SrPd2In (P63/mmc, No. 194)
functional: HSE
formation energy per atom: -0.8 eV atom⁻¹

BaMgC2O6 (R-3)
functional: r²SCAN
formation energy per atom: -2.4 eV atom⁻¹
observed: BaMgC2O6 (R-3c): formation enthalpy = -2351 kJ/mol (298.15 K, temperature dependence of the solubility product)

Hf2SnSe6 (P-3m1, No. 164)
functional: r²SCAN+D3(BJ)
formation energy per atom: -1.2 eV atom⁻¹

Sc2GeSb (R-3m, No. 166)
functional: GGA-PBEsol
formation energy per atom: -0.8 eV atom⁻¹

CsMg2Hg2As3 (Pmmm, No. 47)
functional: PET-OMAD-S+D3(BJ) (machine-learned potential)
formation energy per atom: -0.4 eV atom⁻¹

Ta5W (C2/m, No. 12)
functional: HSE
formation energy per atom: 0.0 eV atom⁻¹

TaAu (Pm-3m, No. 221), SL with (m, n) = (1, 1)
functional: HSE
remark: doubtful: it includes the strain energy of another functional's geometry
formation energy per atom: 0.2 eV atom⁻¹

Hf2TiS5Se (Cm)
functional: vdW-DF-cx
remark: doubtful: it includes the strain energy of another functional's geometry
formation energy per atom: -1.7 eV atom⁻¹

NaInTe2 (C2, No. 5)
functional: GGA-PBEsol
formation energy per atom: -0.5 eV atom⁻¹

HfNbN (Pmn21, No. 31)
functional: GGA-PBEsol
formation energy per atom: -1.2 eV atom⁻¹

Sr2BaPbTe4 (P2/m)
functional: r²SCAN+rVV10
remark: doubtful: it includes the strain energy of another functional's geometry
formation energy per atom: -1.6 eV atom⁻¹

SrCdSn (P63mc)
functional: LDA
remark: doubtful: it includes the strain energy of another functional's geometry
formation energy per atom: -0.6 eV atom⁻¹

ordered In0.75Ga0.25N (P-43m, No. 215)
functional: LDA
formation energy per atom: -0.3 eV atom⁻¹

W2Nb2Te5Se3 (Pm)
functional: r²SCAN+rVV10
formation energy per atom: -0.5 eV atom⁻¹

BAl4As4Sb (Imm2)
functional: optB88-vdW
remark: doubtful: it includes the strain energy of another functional's geometry
formation energy per atom: -0.2 eV atom⁻¹

PbH2CdO2Cl2 (P3m1, No. 156)
functional: GGA-PBEsol
formation energy per atom: -1.1 eV atom⁻¹